Calculated properties

* tetragonal CrNi$_9$Cu$_2$ (P4/mmm), Cu$_{Ni}$[0] (site 1 of 4), calculated in a cell of 48 atoms: BEEF-vdW DOS within ~0.4 eV of E$_F$ 1.331 states/eV per atom, DOS spin polarization near E$_F$ -17.63 %, cell spin magnetic moment 19.45 μB, highest spin moment of any atom 1.790 μB
* monoclinic SrLa$_2$SnO$_6$ (P2$_1$/c), (001) surface plane, film thickness 9.0 Å: r2SCAN+D3(BJ) electron affinity (EA) 2.73 eV
* MgAl2O4 (Cmcm), C substituting for O (next to 3 Al), 6.25% C: AK13 cell spin magnetic moment 1.998 μB, highest spin moment of any atom 0.802 μB
* triclinic Mo$_2$NiAl$_9$ (P1), V$_{Al}$[0] (site 4 of 5), 36-atom cell, chemical potentials of the pure elements: DFT (r2SCAN) ΔE$_f$ 1.82 eV
* YI$_3$, La$_{Y}$ in a sheet, substituted fraction x = 1/8: hybrid DFT (HSE06) theoretical max. energy gap near E$_F$ 4.190 eV, theoretical ε(lowest unoccupied) − ε(highest occupied) 4.190 eV
* Ba2BiTaO6 (R-3), Mg substituting for Bi, 1 in 4: hybrid DFT (HSE06) theoretical max. energy gap near E$_F$ 3.365 eV, theoretical ε(lowest unoccupied) − ε(highest occupied) 0.000 eV [lab value: Ba2BiTaO6 (R-3): band gap = 3.2 eV (film, 40 nm, optical absorption)]
* hexagonal YbAgGe (P-62m): DFT (r2SCAN) atomic volume 20.6 Å³ per atom [lab value: volume = 19.81 Å³/atom (diffraction)]
* tetragonal Mg$_4$Ag$_4$BiSb$_3$ (I4mm): DFT (r2SCAN) theoretical density 6.771 g/cm3, average nearest-neighbor distance ⟨d$_{NN}$⟩ 2.914 Å, cell length a 6.260 Å, c 13.80 Å, mean interatomic distance between bismuth and its 9 nearest neighbouring atoms 3.049 Å, mean interatomic distance between antimony and its 9 nearest neighbouring atoms 3.015 Å